PBEsol gives ZrRuCo5Ge6 in Cmm2 (-1.5% biaxial strain in the (010) plane) a longest distance from Zr to its first shell of neighbours of 3.219 Å and a strain normal to the (010) plane of 1.148 %.
PBE gives PdIn in Pm-3m a volume of 18.0 Å³ per atom.
PBEsol predicts that Ge₂SiN₄ in Cc (-2% uniaxial strain along [010]) has an electron effective mass of 0.31 electron masses.
PET-MAD-S 1.6 (machine-learned potential) gives ordered SnS₁.₇₅Se₀.₂₅ in R3m (+1.5% uniaxial strain along [1-100]) a volume of 24.2 Å³ per atom.
PBE+D3(BJ) gives Pt₃SSe₅ in R3 (-1.5% biaxial strain in the (0001) plane) an energy relative to the unstrained cell of 5.358 meV/atom and a mean in-plane stress, positive in tension of -2.985 GPa.
r2SCAN gives bcc Ta a volume of 18.2 Å³ per atom. Experimentally, it has a volume of 18.01 Å³/atom (diffraction).
PBEsol gives CuAl2-type AgIn₂ a volume of 21.6 Å³ per atom. When it is measured, the volume is 22.17 Å³/atom (diffraction).
PBE gives Ba₂BiTaO₆ in Fm-3m a hole mass (harmonic mean over directions) of 0.352 m_e.
GFN1-xTB (tight binding) predicts that ordered W₀.₅Mo₀.₅S₂ in R3m (remark: doubtful: it relaxed to a cell whose proportions differ from the given one's by over 8%) has an electron effective mass of 0.86 electron masses.
r2SCAN predicts that Hf₈C₃N₃ in C2/m (+1% biaxial strain in the (001) plane) has a longest distance from Hf to its first shell of neighbours of 2.336 Å and a strain normal to the (001) plane of -0.773 %.
WC gives ordered AlAs₀.₅Sb₀.₅ in P3m1 (+4.5% uniaxial strain along [1-100]) an energy relative to the unstrained cell of 14.07 meV/atom and a uniaxial stress, positive in tension of 3.803 GPa.
r2SCAN gives ordered Sn₀.₅Ge₀.₅O₂ in P2/c (-2.4% biaxial strain in the (100) plane) a static dielectric constant of 12.8.
MACE-MPA-0 (machine-learned potential) gives LiLa₂RuO₆ in P2₁/c (+0.75% uniaxial strain along [010]) (remark: not the ground state) an energy relative to the unstrained cell of 0.154 meV/atom and a uniaxial stress, positive in tension of 0.503 GPa.
MACE-MPA-0 (machine-learned potential) gives SnSi₂O₆ in C222 (-1.5% biaxial strain in the (100) plane) a volume of 16.2 Å³ per atom.
LDA predicts that cubic PbTiO3 in Pm-3m (started as Pm-3m) has a shear modulus (Hill average) of 105.9 GPa, a Young's modulus (Hill average) of 271.5 GPa, a Poisson's ratio (Hill average) of 0.282, a longitudinal speed of sound in a polycrystal of 6.367 km/s and a transverse speed of sound in a polycrystal of 3.511 km/s. Measurements on PbTiO3 (P4mm) find a Young's modulus of 81 GPa (298 K). Measurements on PbTiO3 (phase not stated) find a Poisson's ratio of 0.2 (approximate, ceramic with PbTiO3 main phase).
PBEsol gives LaZnSn in Ima2 (+0.8% uniaxial strain along [010]) a lattice constant a of 4.703 Å, a lattice constant b of 8.090 Å, a lattice constant c of 7.910 Å, a density of 7.129 g/cm³, a mean distance to the nearest neighbour of 2.819 Å and a shortest distance from Zn to its first shell of neighbours of 2.555 Å.
PBE predicts that ordered MgGe₀.₅Si₀.₅N₂ in Pc (+1.6% uniaxial strain along [100]) has an electron effective mass of 0.30 electron masses.
r2SCAN gives Zn7S4Se3 in R3m (-0.8% biaxial strain in the (0001) plane) a volume of 20.7 Å³ per atom.
EAM (force field) predicts that Pt2NiAg2Cu7 in Pmm2 has a bulk modulus of 121 GPa.
rVV10 gives ordered Sn₀.₆₂₅Ge₀.₃₇₅O in Cm a lattice constant a of 23.82 Å, a lattice constant b of 4.533 Å, a lattice constant c of 5.338 Å, a density of 5.484 g/cm³, a mean distance to the nearest neighbour of 2.085 Å and a β of the conventional cell of 99.30 °.
LDA predicts that Mg₂CdPAs in P3m1 (-1.2% biaxial strain in the (0001) plane) has a computed band gap of 0.32 eV.
PBEsol predicts that ordered ZnS₀.₅Se₀.₅ in R3m (remark: without LO-TO splitting) has a highest zone-center phonon of 301 cm⁻¹.
SCAN predicts that L11 PtCo in R-3m has a density of states within about 0.2 eV of the Fermi level of 0.790 states/eV per atom, a mean Fermi velocity of 4.628 10⁵ m/s, a spin polarisation near the Fermi level of -60.59 % and a largest spin moment on one atom of 2.012 μB. When PtCo (P4/mmm) is measured, the ordered moment is 1.7 μB (for Co, on a powder).
PBEsol predicts that Ca₃Pb in Pm-3m (+1% biaxial strain in the (110) plane) has an energy relative to the unstrained cell of 1.243 meV/atom and a mean in-plane stress, positive in tension of 0.706 GPa.